Simulation summary

| Compound | Symmetry | Case | measured | Functional | Remark | Result |
|---|---|---|---|---|---|---|
| CuGaO3 | C2/m | - | - | Meep, on r2SCAN+U with the gap of HSE06 | - | wire grid's extinction ratio at 365 nm 17.1 dB; wire grid's transmittance at 365 nm 70 % |
| BeAl2SiN4 | Pmn21 | (010) surface | - | r2SCAN | - | surface energy 2.4 J/m2 |
| Cu2BeSiTe4 | I-4 | (110)-oriented surface | - | r2SCAN+rVV10 | - | surface energy 0.6 J/m2 |
| Ra5Nb4O15 | P-3m1 | temperature: 300 | - | Boltzmann equation in the hybrid HSE06 | - | mean width of the phonons, as a share of their frequency, at 300 K by the Boltzmann equation in HSE06 16.41 % |
| β-CaB4O7 | - | temperature: 300, mass of: Ca, mass: 87.6 | - | Boltzmann equation in r2SCAN, with Ca's mass set to 87.6 | - | mean lattice thermal conductivity at 300 K by the Boltzmann equation in r2SCAN, with one element's mass changed 7.91 W/(m K); lattice thermal conductivity in its best direction at 300 K by the Boltzmann equation in r2SCAN, with one element's mass changed 9.17 W/(m K); lattice thermal conductivity in its worst direction at 300 K by the Boltzmann equation in r2SCAN, with one element's mass changed 5.71 W/(m K); ratio of the best direction's lattice thermal conductivity to the worst's at 300 K by the Boltzmann equation in r2SCAN, with one element's mass changed 1.61; mean lattice thermal conductivity with one isotope of each element at 300 K by the Boltzmann equation in r2SCAN, with one element's mass changed 8.20 W/(m K); mean width of the phonons, as a share of their frequency, at 300 K by the Boltzmann equation in r2SCAN, with one element's mass changed 1.20 % |
| LiTiPd6 | P4/mmm | - | - | r2SCAN | - | shear modulus 56 GPa; Young's modulus 150 GPa |
| Ir2Be2Al | P4/mbm | - | - | r2SCAN | - | density 12.55 g/cm³; energy above competing phases 95 meV/atom; cohesive energy 5.78 eV/atom; states at Fermi level 0.30 per eV per atom |
| AgCuHgGeTe4 | I-4 | temperature: 300 | - | Boltzmann equation in the hybrid HSE06 | - | mean width of the phonons, as a share of their frequency, at 300 K by the Boltzmann equation in HSE06 4.14 % |
| scheelite-type BaMoO4 | I41/a | - | volume 16.67 Å³/atom (298 K, diffraction) | r2SCAN+U | - | volume 17 Å³/atom |
| Lu2UO6 | Immm | - | - | Boltzmann equation in r2SCAN | - | share of the lattice thermal conductivity that is tunnelling between modes at 300 K by the Boltzmann equation in r2SCAN 9.02 %; ratio of the best direction's lattice thermal conductivity to the worst's at 300 K by the Boltzmann equation in r2SCAN 1.04; lattice thermal conductivity in its worst direction at 300 K by the Boltzmann equation in r2SCAN 8.13 W/(m K); mean width of the phonons, as a share of their frequency, at 300 K by the Boltzmann equation in r2SCAN 3.14 %; mean lattice thermal conductivity at 300 K by the Boltzmann equation in r2SCAN 8.25 W/(m K) |
| Ag2CdSiSeS3 | Pc | - | - | r2SCAN+rVV10 with the gap of HSE06, with independent particles | - | highest principal refractive index at 1550 nm 2.50 |
| PdPtTe3 | R-3m | - | - | r2SCAN+rVV10 | - | bulk modulus 64 GPa |
| Mg30FeSnO32 | P4/mmm | - | - | Boltzmann equation in r2SCAN+U | without scattering by spins | ratio of the lattice thermal conductivity in r2SCAN+U at 300 K in the best direction to that in the worst 1.2; lattice thermal conductivity in r2SCAN+U at 300 K in the worst direction 8.54 W/(m K); mean lattice thermal conductivity at 300 K by the Boltzmann equation in r2SCAN+U 9.10 W/(m K) |
| La4Mg | I4/mmm | - | - | r2SCAN | - | formation energy -0.1 eV/atom |
| PbGa2O4 | Ama2 | (010)-oriented surface | - | r2SCAN+rVV10 | - | surface energy 1.1 J/m2 |
| La2Zr2O7 | C2/m | - | - | HSE06 | - | calculated band gap 5.6 eV |
| Cs2TiI6 | Fm-3m | - | optical gap 1.02 eV (powder, indirect optical onset) | HSE06 | - | calculated band gap 1.8 eV |
| Ho4Sb3Te | Pm-3m | - | - | r2SCAN+rVV10 | - | volume 29 Å³/atom |
| AgCuInGaTe4 | I-4 | - | - | r2SCANh | - | net magnetic moment 0.0 μB/atom |
| Ba4Sn2Bi5 | I4/mmm | - | - | r2SCAN+rVV10 | - | density 6.75 g/cm³; energy above competing phases 280 meV/atom; cohesive energy 3.17 eV/atom; states at Fermi level 0.66 per eV per atom |
| Pd3Sn4 | C2/m | - | - | Eliashberg theory (on r2SCAN's linear response, with PBEsol's spin-orbit correction) | - | Sommerfeld coefficient γ in r2SCAN, with any correction for spin-orbit coupling 6.90 mJ/(mol K²); superconducting temperature by anisotropic Eliashberg theory in r2SCAN, with any correction for spin-orbit coupling 0.0 K; electron-phonon coupling λ in r2SCAN, with any correction for spin-orbit coupling 0.35; superconducting temperature by isotropic Eliashberg theory in r2SCAN, with any correction for spin-orbit coupling 0.0 K; product of λ and the phonons' mean square energy 55.4 meV²; logarithmic mean energy of the phonons that couple in r2SCAN, with any correction for spin-orbit coupling 10.5 meV |
| RuSi2 | Cmce | - | - | derived from AMSET without the carriers' screening of phonons (r2SCAN's bands fitted to HSE06's, with spin-orbit coupling), and from the phonons' Boltzmann equation (r2SCAN) | - | peak figure of merit with holes at 600 K for the lattice scaled from 300 K 0.050 |
| SrScO(BO3) | Pnma | - | - | HSE06 | - | calculated least direct gap 5.94 eV |
| Rb2S5 | P212121 | - | - | r2SCAN+rVV10 | - | shear modulus 8 GPa; Young's modulus 21 GPa |
| Cd4Te2SeS | I-42m | - | - | r2SCAN+rVV10 | - | formation energy -0.6 eV/atom |
| Sc2TiO5 | Cmc21 | - | - | G0W0@r2SCAN | - | complexity factor of the electrons by G0W0 3; electron mass by G0W0, in the lightest direction 1.33 mₑ; electron mass by G0W0, in the heaviest direction 26.36 mₑ; assured complexity factor of the electrons by G0W0 3; assured density-of-states mass of the electrons by G0W0 5.88 mₑ |
| Ag2CrO2 | P-3m1 | - | - | r2SCAN+U | - | free path beyond which half of the heat is carried at 300 K by the Boltzmann equation in r2SCAN+U 27.2 nm; share of the heat-carrying phonons' scattering that is by four-phonon collisions at 300 K by the Boltzmann equation in r2SCAN+U 10.9 % |
| LaGaOSe2 | Pca2_1 | temperature: 900, bands: hse06, doping: 19 | - | Boltzmann transport at a constant relaxation time (r2SCAN's bands fitted to HSE06's, with spin-orbit coupling) | - | Seebeck coefficient with 10¹⁹ electrons per cm³ at 900 K from the bands alone -444 μV/K; conductivity mass with 10¹⁹ electrons per cm³ at 900 K 1.63 mₑ; complexity factor with 10¹⁹ electrons per cm³ at 900 K 0.5; peak power factor with electrons at 900 K for 10 fs 13.5 μW/(cm K²); peak power factor with electrons at 900 K for 10 fs along the best axis 19.5 μW/(cm K²); ratio of the best axis's peak power factor with electrons at 900 K to the worst axis's at that doping 7.7 |
| Sm3Mg2In | P4/mmm | - | - | r2SCAN | 4f moments left out; the magnetic order is undecided | largest atomic moment 0.09 μB; magnetisation 0.03 T; size of the spin polarisation at Fermi level 13 % |
| SbS2 | P2_1 | - | - | r2SCAN+rVV10 | - | lattice thermal conductivity in its best direction at 300 K by the Boltzmann equation in r2SCAN 1.86 W/(m K) |
| Y8ThN6 | R-3 | - | - | r2SCAN | - | bulk modulus 103 GPa |
| BaZnOS | Cmcm | - | band gap 3.9 eV (powder, diffuse reflectance) | r2SCAN | - | calculated band gap 2.7 eV |